First-principles data

DFT (r2SCAN) gives the (100) surface of BaCaZnBi2 (Cmc2_1) (t_film = 7.1 Å) an electron affinity (EA) of 3.05 eV. hybrid DFT (HSE06) predicts that a slab cut parallel to the (100) plane of Fe2Pd3Ni (approximately 12 Å in thickness, {112}-oriented in the parent tetragonal frame, manganese in place of the outermost iron) has a density of states within about 0.2 eV of the Fermi energy of 0.263 states/eV per atom, a spin polarisation near the Fermi level of -30.17 % and a largest on-site spin moment of 4.440 Bohr magnetons. DFT (r2SCAN) gives a Bi-on-Al substitution in rhombohedral perovskite LaAlO3 (1-in-8 replacement) a theoretical largest eigenvalue gap in the neighborhood of the Fermi level of 3.310 eV and a theoretical E_LUMO − E_HOMO of 3.310 eV. In the lab, undoped LaAlO3 (R-3c) shows a band gap of 5.6 eV (single crystal, optical measurement). PBEsol+DMFT gives K2VBr6 (C2/m) a theoretical E_gap of 0.00 eV.